First-principles data

Crystal; Symmetry; Case; Theory; Remark; Result; measured
gaseous Ru(dmbd)(CO)3; -; name: tricarbonyl(2,3-dimethylbutadiene)ruthenium; binary-encounter-Bethe (BEB) theory on Hartree-Fock orbitals with an ωB97M-V threshold; "not checked against measurements; Hartree-Fock's electronic state may differ from DFT's"; "total electron-impact ionization cross section at 10 eV 0.381 Å²; total electron-impact ionization cross section at 12 eV 1.27 Å²; total electron-impact ionization cross section at 15 eV 3.15 Å²; total electron-impact ionization cross section at 20 eV 7.82 Å²; total electron-impact ionization cross section at 30 eV 16.2 Å²; total electron-impact ionization cross section at 50 eV 23.9 Å²"; -
pair of neutral B and Ga atoms in vacuum; -; b = 0 trajectory on the lowest electronic state found, as a function of relative translational energy; scalar-relativistic PBE0; not checked against measurements; "distance of closest approach (at 1000 eV) 0.3322 Å; distance of closest approach (at 3000 eV) 0.2029 Å"; -
amorphous SiBCN with 8 at.% H (Si28B24N54C8H10 model); -; reaction Si-C + H2O → Si-OH + H-C of one molecule with one Si-C bond, at one 1.97 Å bond picked for a low product, with the attacked Si bonded to 3 N and 1 C, and the leaving C to 4 Si at angles of 94°, 115° and 116° to the bond, in the product; r²SCAN+rVV10; "the glass is a bond-switching model; other bonds change too; the molecule splits at another bond first"; "Bader charge of the attacked Si 3.08 e; Bader charge of the leaving C -2.09 e; Bader charge of the molecule's O -1.50 e; Bader charge of the transferred H 0.04 e"; -
amorphous WO3 with 4.1 OH per nm² (a model of tungsten's native oxide); -; full inhibitor layer of ethanol (bound by EtOH + OH* → C2H5O* + H2O), 1.46 nm² cell, 3.4 molecules per nm²; r²SCAN+rVV10; "this method missed its lab check on layers' densities and losses; another form might fill its gaps; one patch of a glass that a learned potential made; this layer may not form"; "mean reaction energy per molecule -0.23 eV; reaction energy of putting back the most weakly held molecule 0.00 eV"; -
fluorinated monoclinic HfO2(001), with 7.6 bridging F per nm²; -; recoil ejection of O from the surface, O atom 0.21 Å below the topmost atom, with 2 O-Hf bonds to the surface, recoil along the outward surface normal, 1.06 nm² cell, 0 K; RPBE on r²SCAN geometries; not checked against measurements; frozen-atom removal energy (to take neutral O far away with every atom frozen) 9.17 eV; -
Si–O bond cleavage in Si(OH)3-OH by H3PO4 with H3O⁺ in aqueous solution; -; associative route in 1 M pre-associated etchant with 3 extra explicit solvent waters; PBE0-D3(BJ)/SMD//B3LYP-D4; this method missed its lab check; "Gibbs energy barrier at 25 °C (largest rise from the reactants or any minimum reached first) 47.3 kJ/mol; log10 of the Eyring rate per bond in s⁻¹ (25 °C, 1 mol/L of preassociated etchant) 4.5"; -
gas-phase reaction [MoF4]2 → 2 MoF4; -; -; a collision-limit estimate on r²SCAN-D4//PBE0-D3(BJ); "not checked against measurements; a ground state's spin is unsure"; "log10 of an upper bound on the high-pressure rate constant in s⁻¹ (200 °C) 7.5; log10 of an upper bound on the high-pressure rate constant in s⁻¹ (300 °C) 9.3; log10 of an upper bound on the high-pressure rate constant in s⁻¹ (400 °C) 10.6"; -
C54 titanium disilicide; -; -; optB88-vdW//rev-vdW-DF2 in VASP; -; formation energy -0.44 eV per atom; formation enthalpy -170.9 kJ/mol (powder, high-temperature calorimetry)
*CH2CCCHCHC → *CHCCCHCHC + *H over Rh(211); -; -; rev-vdW-DF2; not checked against measurements; reaction energy (each species adsorbed separately) -0.05 eV; -
amorphous TiO2 with 4.1×10¹⁴ OH/cm²; -; "reaction O-[C5H13O2Si]* + MoO2Cl2 → O-MoOCl2(O[C5H13O2Si])* at a full inhibitor layer of trimethoxy(propyl)silane (bound by Si(nPr)(OMe)3 + H* → SiC5H13O2* + CH4O; 2.0 per nm²), less one molecule per cell,, lateral cell area 1.46 nm², under 10 Pa of gas"; transition-state theory on r²SCAN+rVV10; "not checked against measurements; from a constrained structure, not a true saddle; one patch of a glass that a learned potential made; with estimated vibrations"; "log10 of the prefactor of the reaction from the adsorbed state in s⁻¹ (400 °C) 13.2; log10 of the rate constant of the reaction from the adsorbed state in s⁻¹ (400 °C) 5.0"; -
niobium trialuminide (NbAl3); I4/mmm; D022 structure, in tension along [110], other stresses relaxed; r2SCAN; -; "true tensile stress (at 15% tensile strain) 25.5 GPa; true tensile stress (at 17.5% tensile strain) 26.7 GPa; true tensile stress (at 20% tensile strain) 27.1 GPa; true tensile stress (at 22.5% tensile strain) 26.7 GPa; true tensile stress (at 25% tensile strain) 24.2 GPa"; -
gas-phase dissociative ionization e⁻ + Co(allyl)(CO) → Co(allyl)⁺ + CO + 2 e⁻; -; -; PBE0-D3(BJ)//ωB97X-D3(BJ); not checked against measurements; thermochemical threshold energy at 0 K 8.62 eV; -
amorphous indium gallium zinc oxide with an atomic ratio of In:Ga:Zn = 4:2:3; -; O atom (bonded to 3 In at 2.07 to 2.15 Å), quenched sample no. 4, free of defects; r2SCAN; "such values missed their lab check; a learned potential made the glass"; "quadrupole coupling C_Q of ¹⁷O 3.66 MHz; field-gradient asymmetry η 0.41"; -
gas-phase reaction Cu(acnac)2 → Cu(acnac) + acnac; -; acnac: 4-methylamino-3-penten-2-onato; a collision-limit estimate on PBE0-D3(BJ); not checked against measurements; "log10 of an upper bound on the high-pressure rate constant in s⁻¹ (200 °C) -10.4; log10 of an upper bound on the high-pressure rate constant in s⁻¹ (300 °C) -5.0; log10 of an upper bound on the high-pressure rate constant in s⁻¹ (400 °C) -1.2"; -
amorphous Ga2O3; -; "Ga atom (bonded to 5 O; 3.75 Å from the defect) at an O vacancy holding one H (charge +1; as H on metal; the missing O was bonded to 3 Ga; nearest metals Ga at 1.8 Å, Ga at 2.0 Å, Ga at 2.3 Å, Ga at 3.1 Å and Ga at 3.2 Å)"; HSE06 on r²SCAN geometries; "such values missed their lab check; a learned potential made the glass; the sign means little, as η is near 1"; quadrupole coupling C_Q of ⁷¹Ga 20.4 MHz; -
clean (110) facet of W; -; "tricarbonyl(trimethylenemethane)ruthenium adsorbed on a full inhibitor layer of aniline (bound by aniline → C6H6N* + ½ H2; 2.0 per nm²), supercell area of 1.48 nm²"; transition-state theory on rev-vdW-DF2//r²SCAN+rVV10; "not checked against measurements; the adsorbed molecule has taken so much charge that it has all but reacted; with estimated vibrations"; "Arrhenius activation energy of molecular desorption (250 °C) 4.72 eV; log10 of the rate constant of molecular desorption in s⁻¹ (150 °C) -35.9; log10 of the rate constant of molecular desorption in s⁻¹ (250 °C) -25.1; log10 of the rate constant of molecular desorption in s⁻¹ (350 °C) -17.8"; -
slab model of the orthorhombic Pca21 Hf0.5Zr0.5O2 (101) surface (free-standing, 8 cation layers); -; P along c, Hf and Zr ordered on alternate planes, 1 NH substituted for as many O per 37 Å² on each face; one-shot HSE06 on r²SCAN+rVV10 orbitals and geometries; "not checked against measurements; sensitive to the arrangement of H"; change in ionisation energy from the bare film (from the bulk band edge, mean of both faces) -0.46 eV; -
reaction MoO(acac)2(OH)* → MoO2(acac)2* + H* on Mo(110); -; acac: acetylacetonate; optB88-vdW//rev-vdW-DF2; "the same calculation in rev-vdW-DF2 missed its lab check; the program warned about an electronic state"; activation barrier from the adsorbed reactant 1.16 eV; -
SiCl3OC(CH3)(CHC(CH3)(O))* → acac* + SiCl3* on the Si-terminated PtSi(011) surface (b < a < c); -; acac: acetylacetonate; harmonic transition-state theory on rev-vdW-DF2; "this method missed its lab check on barriers; a lower, chelated state may have been missed; only an estimate, as no saddle converged"; "log10 of the forward rate constant in s⁻¹ (200 °C) -0.5; log10 of the forward rate constant in s⁻¹ (300 °C) 1.9; log10 of the forward rate constant in s⁻¹ (400 °C) 3.6"; -
Ge(001) 2×1 surface without co-adsorbates; -; reaction H* + H* → H2(g) (recombinative desorption) at neighbouring atoms of two dimers in one row (Ge-H and Ge-H), surface supercell of 2.56 nm²; transition-state theory on RPBE//r²SCAN+rVV10; r2SCAN+rVV10 missed its lab check on barriers; "log10 of the rate constant of crossing the barrier in s⁻¹ (300 °C) 2.6; log10 of the rate constant of crossing the barrier in s⁻¹ (400 °C) 4.2; log10 of the rate constant of crossing the barrier in s⁻¹ (500 °C) 5.4"; -
Ti3AlC(001)/a-HfO2/Ti3AlC(001) stack; -; "O atom (bonded to 2 Hf at 2.00 to 2.03 Å and 1 Ti at 2.00 Å; 2.8 Å from the defect's centre; 2.0 Å into the amorphous HfO2 from the electrode's outer plane) at an O vacancy (1.8 Å into the amorphous HfO2 from the electrode's outer plane) in a stack"; LAK ΔSCF on r²SCAN geometries; "atoms' shifts narrowly missed their lab check; one small model of the interface; the stack's own moments are left out; the oxide's binding energies are probably too high"; core-level O 1s binding energy (from the Fermi level, calibrated to one measured line) 530.76 eV; -
single Al_Si defect 4.4 Å beneath the Si-terminated t-WSi2(112) surface; -; -; r²SCAN+rVV10 on rescaled rev-vdW-DF2 geometries; the same calculation in rev-vdW-DF2 missed its lab check on pure metals; substitution energy (Al taken from solid Al, Si returned to solid Si) 0.11 eV; -
the gas-phase dissociation W(NO) → W + NO; -; -; r²SCAN-D4//ωB97X-D3(BJ); "not checked against measurements; a ground state's spin is unsure"; bond dissociation energy at 0 K 3.35 eV; -
16.7 cation% Sc-doped layered hexagonal GaN (buckling suppressed, dopants filling complete columns parallel to c); -; Ga40Sc8N48 cell at its equilibrium lattice parameters; r²SCAN+rVV10; not checked against measurements; energy relative to the wurtzite phase 344.0 meV per formula unit; -
amorphous indium gallium zinc oxide with an atomic ratio of In:Ga:Zn = 5:1:3; -; "O atom (neighbours Zn at 1.84 Å (which has 3 O), Zn at 2.01 Å (5 O), In at 2.18 Å (6 O), In at 2.22 Å (6 O); 3.13 Å from the defect) at an O vacancy (charge +2; the missing O was bonded to 1 Ga and 2 Zn; nearest metals Zn at 2.4 Å, Zn at 2.5 Å, Ga at 2.7 Å, In at 2.9 Å and Ga at 3.4 Å)"; LAK on r²SCAN geometries; "such values missed their lab check; a learned potential made the glass; the sign means little, as η is near 1"; "quadrupole coupling C_Q of ¹⁷O 3.07 MHz; field-gradient asymmetry η 0.97"; -
amorphous indium gallium zinc oxide with an atomic ratio of In:Ga:Zn = 1:3:6; -; "Zn atom (bonded to 4 O; 2.69 Å from the defect) at an O vacancy holding two H (charge +2; as one H on metal and a hydroxyl; the missing O was bonded to 1 In, 1 Ga and 2 Zn; nearest metals Ga at 1.9 Å, Zn at 2.0 Å, Zn at 2.2 Å, In at 3.1 Å and Ga at 3.5 Å)"; r2SCAN; "not checked against measurements; a learned potential made the glass; without the cell's charged background, about 0.2 eV higher per unit of positive charge; with the core hole its sign may differ"; "initial-state Zn 1s binding-energy shift (relative to its element's mean in the defect-free film) -0.72 eV; initial-state Zn 1s binding-energy shift (relative to the same atom without the defect) 0.19 eV"; -
hexafluorobutadiene adsorbed on 4H-SiC(0001), with one OH on each top Si atom; -; molecular adsorption, coverage 1.02 nm⁻²; RPBE-D3//r²SCAN+rVV10; "not checked against measurements; an idealized termination"; adsorption energy (negative if bound) -0.30 eV; -
scandium digermanide (ScGe2); Cmcm; relaxed using the r2SCAN functional, c the shortest axis and b the longest; HSE06; -; "product ρλ of resistivity and mean free path (constant mean free path, along a) 12.8 ×10⁻¹⁶ Ω m²; product ρλ of resistivity and mean free path (constant mean free path, along b) 19.4 ×10⁻¹⁶ Ω m²; product ρλ of resistivity and mean free path (constant mean free path, along c) 9.53 ×10⁻¹⁶ Ω m²; product ρλ of resistivity and mean free path (constant mean free path, from the conductivity's mean over directions) 12.8 ×10⁻¹⁶ Ω m²"; -
amorphous In-Zn-O with In:Zn = 2:1; -; Zn atom (bonded to 4 O at 1.98 to 2.04 Å), quenched sample no. 2, free of defects; HSE06 on r²SCAN geometries; "such values missed their lab check; a learned potential made the glass"; quadrupole coupling C_Q of ⁶⁷Zn 11.4 MHz; -
baddeleyite (zirconium(IV) oxide); -; Zr(i), in the q = 0 charge state; r2SCAN; such values missed their lab check, which had only other elements; "initial-state Zr 3d binding-energy shift from the perfect crystal (one atom 0.0 Å from the defect's centre) -2.68 eV; initial-state Zr 3d binding-energy shift from the perfect crystal (one atom 2.6 Å from the defect's centre) -1.16 eV; initial-state Zr 3d binding-energy shift from the perfect crystal (one atom 2.8 Å from the defect's centre) -0.87 eV; initial-state Zr 3d binding-energy shift from the perfect crystal (one atom 2.9 Å from the defect's centre, the lower in value of 2 sorts there) -0.48 eV; initial-state Zr 3d binding-energy shift from the perfect crystal (one atom 2.9 Å from the defect's centre, the higher in value of 2 sorts there) -0.33 eV; initial-state Zr 3d binding-energy shift from the perfect crystal (one atom 3.0 Å from the defect's centre) -0.36 eV"; -
CH2CNC on N-precovered Ru(0001) (3.9 N/nm²); -; A = 1.02 nm²; r²SCAN+rVV10//rev-vdW-DF2; "the same calculation in rev-vdW-DF2 missed its lab check on clean surfaces; the layer rearranges into a higher form than its reference, and a lower one may exist; the search may have missed a lower arrangement of the layer"; "formation energy (against CH4(g), NH3(g) and H2(g)) 4.80 eV; change in adsorption energy from the clean surface (positive if weaker) 0.67 eV"; -
gas-phase reaction Si(NHMe)(OMe)3 → Si(OMe)3 + NHMe; -; -; a collision-limit estimate on CCSD(T)//PBE0-D3(BJ); not checked against measurements; "log10 of an upper bound on the high-pressure rate constant in s⁻¹ (200 °C) -30.9; log10 of an upper bound on the high-pressure rate constant in s⁻¹ (300 °C) -22.2; log10 of an upper bound on the high-pressure rate constant in s⁻¹ (400 °C) -16.0"; -